r2SCAN meta-GGA run on tetragonal RhSn2 (space group I4/mcm) finished: mean atomic volume = 19.7 Å^3/atom [lab value: volume = 19.37 Å³/atom (diffraction)]